orthorhombic GaMn₂NaSe₄ [Pmn2₁]
functional: r²SCAN+rVV10
atomic volume: 25.6 Å³ per atom

tetragonal ordered SrIn₀.₅Ga₀.₅ [P4/mmm]
functional: DFT-r2SCAN
atomic volume: 31.5 Å³ per atom

tetragonal TaGaMnO₆ [P4₂nm]
functional: r²SCAN+U
atomic volume: 10.3 Å³ per atom

hexagonal In₃CrLa₃Ge₂ [P-62m]
functional: DFT-r2SCAN
atomic volume: 25.3 Å³ per atom

Sc2Fe3Ge4 [Fmmm]
functional: DFT-r2SCAN
atomic volume: 15.5 Å³ per atom

TlCrS2 [R3m]
functional: DFT-r2SCAN
atomic volume: 20.7 Å³ per atom
expt.: volume = 19.80 Å³/atom (diffraction)

orthorhombic InCsBr₄ [Pnma]
functional: r²SCAN+rVV10
atomic volume: 39.4 Å³ per atom

orthorhombic PuOBr₂ [Immm]
functional: r²SCAN+rVV10
atomic volume: 27.5 Å³ per atom

rhombohedral TaAm₃NaO₆ [R-3c]
functional: DFT-r2SCAN
atomic volume: 14.1 Å³ per atom

orthorhombic Ga₂MnTi₈ [Immm]
functional: DFT-r2SCAN
atomic volume: 16.2 Å³ per atom

monoclinic Ru₂Y₂Ge [C2/c]
functional: DFT-r2SCAN
atomic volume: 20.1 Å³ per atom

CoSn2Br6 [C2/c]
functional: r²SCAN+U+rVV10
atomic volume: 32.8 Å³ per atom

Ca2ScRh5Si2 [P4/mbm]
functional: DFT-r2SCAN
atomic volume: 16.6 Å³ per atom

monoclinic Bi₃Au [P2₁/m]
functional: r²SCAN+rVV10
atomic volume: 28.5 Å³ per atom

hexagonal Al₃Zr₂Hf₂ [P6/mmm]
functional: DFT-r2SCAN
atomic volume: 19.3 Å³ per atom

orthorhombic GaIn₅Ca₆ [Cmmm]
functional: DFT-r2SCAN
atomic volume: 27.6 Å³ per atom

rhombohedral Zn₂CaSr₂Ge₂ [R-3m]
functional: r²SCAN+rVV10
atomic volume: 27.7 Å³ per atom

Sc4CuAg2Al [R-3m]
functional: DFT-r2SCAN
atomic volume: 19.1 Å³ per atom

La2ScMgO [P4/mmm]
functional: DFT-r2SCAN
atomic volume: 24.4 Å³ per atom

triclinic ordered K₀.₅Na₀.₅O₃ [P-1]
functional: DFT-r2SCAN
atomic volume: 14.4 Å³ per atom

monoclinic TiTl₂I₄Br₂ [C2/m]
functional: r²SCAN+rVV10
atomic volume: 34.5 Å³ per atom

CuAg2Zn6 [Cmmm]
functional: DFT-r2SCAN
atomic volume: 15.0 Å³ per atom

monoclinic PbTlK₂Br₆ [P2₁/c]
functional: r²SCAN+rVV10
atomic volume: 34.4 Å³ per atom

orthorhombic Zr₆FeBr₁₄ [Cmce]
functional: r²SCAN+rVV10
atomic volume: 29.3 Å³ per atom

tetragonal Al₃Ga₄MgSr₂ [P-4m2]
functional: DFT-r2SCAN
atomic volume: 21.8 Å³ per atom

monoclinic Sn₂SiS₄ [P2₁/c]
functional: r²SCAN+rVV10
atomic volume: 25.2 Å³ per atom

AmSe2Cl2 [C2/m]
functional: r²SCAN+rVV10
atomic volume: 30.5 Å³ per atom

orthorhombic OsK₃H₇ [Fmm2]
functional: DFT-r2SCAN
atomic volume: 13.6 Å³ per atom

monoclinic NpLiKTe₃ [P2₁/m]
functional: r²SCAN+rVV10
atomic volume: 34.1 Å³ per atom

monoclinic WNbO₅ [C2/c]
functional: r²SCAN+U
atomic volume: 12.2 Å³ per atom

trigonal Zn₂Ag₂Ca₃Sb₄ [P-3m1]
functional: r²SCAN+rVV10
atomic volume: 25.4 Å³ per atom

monoclinic ThRb₂Cl₈ [C2/m]
functional: r²SCAN+rVV10
atomic volume: 33.4 Å³ per atom